crystal & symmetry & system & experiment & method & remark & result \\
\hline
CdZn₂In₂O₆ (cadmium zinc indium oxide) & R3m & neutral Zn_In center (5-fold site), supercell of 44 atoms & - & DFT (PBE) & - & total magnetization of the cell 1 μB; largest on-site spin moment 0.414 μB \\
HgCd₂S₂Se & P3m1 & neutral Hg_Cd center (next to 3 S and 1 Se), supercell of 24 atoms & - & hybrid DFT (HSE06) & - & calculated widest DOS gap near the Fermi level E_F 0.970 eV; calculated electronic gap between occupied and empty levels 0.970 eV \\
(100)-oriented Fe₂ThCSi surface & Cmcm & d_slab = 7.7 Å & - & r²SCAN+rVV10 & - & net magnetic moment μ 0.39 μB/atom \\
(001)-oriented intermetallic AgCuSn surface & I4/mmm & d_slab = 18.9 Å & - & DFT (r2SCAN) & - & surface energy per unit area 0.51 J m⁻² \\
(110)-oriented alpha-tin surface & Fd3̄m & 4.7 Å film with H-terminated surfaces & - & WC & - & electron affinity χ 3.47 eV \\
Cs₂SnF₆ (cesium hexafluorostannate) & P3̄m1 & - & - & DFT-LDA & doubtful: it includes the strain energy of another functional's geometry & heat of formation -2.96 eV per atom \\
Hf₃ZrN₄ (hafnium zirconium nitride) & Imm2 & (100) facet, d_slab = 6.3 Å & - & r²SCAN+rVV10 & - & E_vac − E_F 4.12 eV \\
Sn₃SSe₅ & - & neutral V_Se center (site 2 of 5) in a sheet, supercell of 27 atoms & - & DFT (PBEsol) & doubtful & electron affinity χ 4.88 eV \\
HfZrTiN₃ (hafnium zirconium titanium nitride) & C2 & O_N center (site 2 of 3), on 1 of 15 sublattice sites & - & MACE-MPA-0 (machine-learned potential) & - & substitution energy E_sub -1.60 eV \\
(100)-oriented beta-GaInO₃ surface & - & d_slab = 19.0 Å & - & HSE06@PBE & - & electron affinity χ 4.56 eV \\
RbLiS (rubidium lithium sulfide) & P4/nmm & (100) facet, d_slab = 10.9 Å & - & HSE06@PBE & - & calculated band gap 3.19 eV \\
PdPtSe2S2 & P-1 & - & - & DFT-LDA & doubtful: it includes the strain energy of another functional's geometry & ΔE_mix vs. P21/c PdSeS and P21/c PtSeS 1.412 meV/atom \\
Sr₂ZrTiO₆ (strontium zirconium titanium oxide) & Fm3̄m & - & - & DFT (PBE) & doubtful: it includes the strain energy of another functional's geometry & ΔE_mix vs. Pm3̄m SrTiO₃ and Pm3̄m SrZrO₃ 1.657 meV/atom \\
intermetallic MgLiNiIn & I4̄m2 & - & - & AM05 & - & DOS within ~0.4 eV of E_F 0.415 states/eV per atom \\
intermetallic FePdPb₄ & I422 & - & - & EAM (force field) & doubtful: it relaxed to a cell whose proportions differ from the given one's by over 8% & bulk modulus K 64 GPa \\
(110)-oriented intermetallic PtAgCuZn surface & Pmm2 & d_slab = 6.7 Å & - & r²SCAN+D3(BJ)-ATM+SOC & - & calculated band gap 0.00 eV \\
Cs3CuAu2Zr3N6 & C222 & - & - & DFT (PBEsol) & - & heat of formation -0.46 eV per atom \\
Hf₃TiN₄ (hafnium titanium nitride) & I4/mmm & C_N center (next to 4 Hf and 2 Ti), on 1 of 16 sublattice sites & - & DFT (PBE) & - & DOS within ~0.4 eV of E_F 0.348 states/eV per atom \\
α-MoB2 & P6/mmm & S substituting for B, 1 in 16 & - & DFT (PBEsol) & - & DOS within ~0.4 eV of E_F 0.344 states/eV per atom \\
intermetallic VAlBi & P3₁12 & - & - & TPSS & - & DOS within ~0.4 eV of E_F 0.545 states/eV per atom; spin polarization near the Fermi level 7.35 %; largest on-site spin moment 0.944 μB \\
(101̄0)-oriented C14 Mg₂Sr surface & - & d_slab = 11.2 Å & - & DFT (PBE) & - & mean NN distance 3.312 angstrom; film thickness measured between the outermost atomic centers 9.348 angstrom; shortest nearest-neighbor distance 3.119 angstrom \\
InCd₂SbS₄Br₂ & Cm & - & - & DFT (PBE) & - & average volume per atom 27.9 Å^3/atom \\
intermetallic Sc₄Al₃Cu & Im3̄m & - & - & PW91 & doubtful: it includes the strain energy of another functional's geometry & ΔE_mix vs. Pm3̄m ScCu and Pm3̄m ScAl 11.81 meV/atom \\
eta-Sn₄Au & Ccce & - & a = 6.516 Å (298 K, Bond X-ray diffractometry, on the paper's own axes); Sn4Au (Aea2): density 8.931 g/cm³ (297.8 K, specific gravity of alloy at this composition) & DFT (PBE) & - & a 6.670 angstrom; b lattice parameter 11.96 angstrom; unit cell dimension c 6.555 angstrom; theoretical density 8.534 g cm⁻³; mean NN distance 2.906 angstrom; shortest nearest-neighbor distance 2.906 angstrom \\
VWS₃Se & P3m1 & Sb_Se center, on 1 of 4 sublattice sites & - & PBE+D3(BJ) & - & a 3.151 angstrom; unit cell dimension c 12.39 angstrom; average distance from the impurity site to the 3 nearest atoms 2.800 angstrom; ΔV/V (per-atom volumes) 0.662 % \\
HgCdPI & Pmm2 & neutral V_Hg center, supercell size: 32 atoms, reference: pure elements & - & r²SCAN+rVV10 & doubtful: it includes the strain energy of another functional's geometry & E_form 1.95 eV \\
TiNiSi₄ (titanium nickel silicide) & P4/mmm & Co_Ni center, on 1 of 4 sublattice sites & - & DFT (PBEsol) & - & DOS within ~0.4 eV of E_F 0.353 states/eV per atom \\
GaAlAs₂ (gallium aluminum arsenide) & P1 & neutral V_Al center (site 2 of 3), supercell of 24 atoms & - & MS2 & - & largest on-site spin moment 0.137 μB \\
Ga2AlAs2Sb & P1 & neutral Ga vacancy (site 2 of 4), 24-atom cell, from the pure elements & - & DFT (PBEsol) & doubtful: it includes the strain energy of another functional's geometry & E_form 2.59 eV \\
alpha-hafnium nitride chloride & - & sheet, 1 ML & - & PBE+D3(BJ) & - & cleavage energy 0.24 J m⁻² \\
intermetallic TiW₃Cu₄ & I4mm & - & - & vdW-DF-cx & - & heat of formation 0.26 eV per atom \\
MoNbAs₂ (molybdenum niobium arsenide) & P3̄m1 & (101̄0) facet, d_slab = 5.8 Å & - & DFT (PBEsol) & - & surface energy per unit area 1.47 J m⁻² \\